Calculated properties

crystal	symmetry	system	method	remark	result	experiment
Sc2GeSiO7	C2/m	C2/m chemical order, 0% hetero-pairs	rigid-ion Morse (force field)	-	ΔE vs. Cm order 6.987 meV per atom	-
EuNi2GaSi	I4mm	-	DFT (PBE)	-	ΔHf -0.59 eV/atom	-
KNaI2	R-3m	+3% (0001) biaxial strain, out-of-plane dimension fixed	DFT (r2SCAN)	-	calculated band gap 4.27 eV	-
PbO	-	ultrathin sheet, uniaxial strain εxx = +0.5%, x ∥ shortest lattice vector	DFT (r2SCAN)	-	E(ε) − E(0) 0.096 meV per atom; uniaxial stress as force per unit width (positive for tension) 0.238 N/m	-
rutile GeO2	P4_2/mnm	ε = +1.6% along [100], all other strain components zero	DFT (PBE)	-	calculated band gap 1.12 eV	unstrained GeO2 (rutile, P42/mnm): band gap 4.6 eV
Ag2PbGeTe4	Ama2	(001)-plane biaxial strain: -1.6%	AM05	-	effective mass of electrons 0.36 m0	-
NiCoIn	P6_3/mmc	-	PET-OMat-S (machine-learned potential)	-	stiffness matrix element C44 15.29 GPa	-
Sn3S2Se	P-3m1	-	DFT (PBEsol)	-	calculated density 5.630 g/cm³; mean nearest-neighbour (NN) spacing 2.893 Å; a-axis lattice constant 4.111 Å; cell parameter along the c axis 10.06 Å; ⟨d⟩ from the Sn site to its 6 NNs 2.906 Å	-
Zr2Ge2TeO	P4mm	-	MACE-MPA-0 (machine-learned potential)	-	average volume per atom 18.7 Å³ per atom	-
W2S3Te	P3m1	-	rVV10	-	ΔHf -0.61 eV/atom	-
AuAlSn2O6	Pmm2	P = 5 GPa	PET-MAD-S 1.6 (machine-learned potential)	-	average volume per atom 12.3 Å³ per atom	-
Fe2Co2PtAu3	P4mm	-	DFT (PBEsol)	-	D(E) averaged from about 0.2 eV below to about 0.2 eV above EF 0.614 states/eV per atom; spin polarization ratio near the Fermi energy -51.90 %; maximum local spin moment 3.025 Bohr magnetons	-
cubic NaAsF6	Fm-3m	cell parameters taken from NaPF6	DFT (PBEsol)	-	orientationally averaged electronic relative permittivity εr,∞ 1.806; directionally averaged long-wavelength refractive index 1.344; birefringence (ne − no) 0.000	-
Ru2PtAgAl2	P4mm	cell parameters taken from Ru2PtCuAl2	DFT (PBE)	-	net magnetization 0.25 μB per atom	-
Ni3Ga4	C2/m	-	DFT (PBEsol)	-	average volume per atom 14.0 Å³ per atom	Ni3Ga4 (Ia-3d): volume 13.27 Å³/atom (diffraction)
HfTi2VO8	P2/m	-	r²SCAN+rVV10	-	maximum local spin moment 1.007 Bohr magnetons	-
TiTa2Al9	Fmmm	+1.5% (001) biaxial strain, out-of-plane dimension fixed	DFT (PBEsol)	-	D(E) averaged from about 0.4 eV below to about 0.4 eV above EF 0.271 states/eV per atom; E(ε) − E(0) 7.251 meV per atom; average in-plane normal stress (+ tensile, − compressive) 4.798 GPa	-
Sn3S2Se4	R3	P = 2 GPa	PBE+D3(BJ)	-	a-axis lattice constant 6.503 Å; cell parameter along the c axis 17.15 Å; calculated density 5.838 g/cm³; mean nearest-neighbour (NN) spacing 2.641 Å; shortest S nearest-neighbour distance 2.597 Å; maximum distance from S to its first-shell neighbors 2.602 Å	-
TiMoN2	P4/mmm	-	DFT (PBEsol)	-	average volume per atom 9.6 Å³ per atom	-
face-centered cubic Ba	-	-	DFT (PBEsol)	-	incompressibility 9 GPa	Ba (Im-3m): bulk modulus 10.3 GPa (300 K)
Zr3TiO8	I-42m	-2% biaxial strain in the (110) plane	DFT (PBEsol)	doubtful	effective mass of electrons 2.67 m0	-
LiPb2O6I	Fm-3m	-	AM05	-	effective mass of electrons 0.82 m0	-
Pb2BiPS6	C2/m	-	rSCAN	doubtful: the average over energy may be far from the value at the Fermi level itself, and can even change the other way	D(E) averaged from about 0.2 eV below to about 0.2 eV above EF 0.168 states/eV per atom	-
GaAlN2	Cm	(100)-plane biaxial strain: -2%	DFT (PBEsol)	-	a-axis lattice constant 11.70 Å; cell parameter along the b axis 3.084 Å; cell parameter along the c axis 7.308 Å; calculated density 4.866 g/cm³; mean nearest-neighbour (NN) spacing 1.888 Å; shortest N nearest-neighbour distance 1.866 Å	-
Ni2AgSn	Fm-3m	-	DFT (PBEsol)	without LO-TO splitting	highest-frequency Γ mode without LO–TO splitting 210 cm⁻¹	-
K2TaNbO6	Fm-3m	-	DFT (PBEsol)	-	a-axis lattice constant 7.972 Å; calculated density 5.874 g/cm³; mean nearest-neighbour (NN) spacing 2.158 Å	-
CsAlO2	Fd-3m	-	hybrid DFT (HSE06)	-	calculated band gap 6.16 eV	-
CdMn2ZnS4	Pm	-	hybrid DFT (HSE06)	not the ground state	net magnetization 1.25 μB per atom	-
BaAlSiH	P3m1	-2.4% biaxial strain in the (0001) plane	DFT (PBEsol)	-	average volume per atom 19.7 Å³ per atom	-
Sc6GaC2Bi	P4/mmm	+1% axial strain in the [001] direction	DFT (PBEsol)	-	mean ε_trans -0.139 %	-
Zn2SnGeO6	R3	(0001)-plane biaxial strain: +1.5%	rigid-ion Morse (force field)	-	E(ε) − E(0) 5.519 meV per atom; average in-plane normal stress (+ tensile, − compressive) 5.663 GPa	-
NbSnS2	P6_3/mmc	-	DFT (PBEsol)	-	average volume per atom 20.3 Å³ per atom	volume 20.78 Å³/atom (diffraction)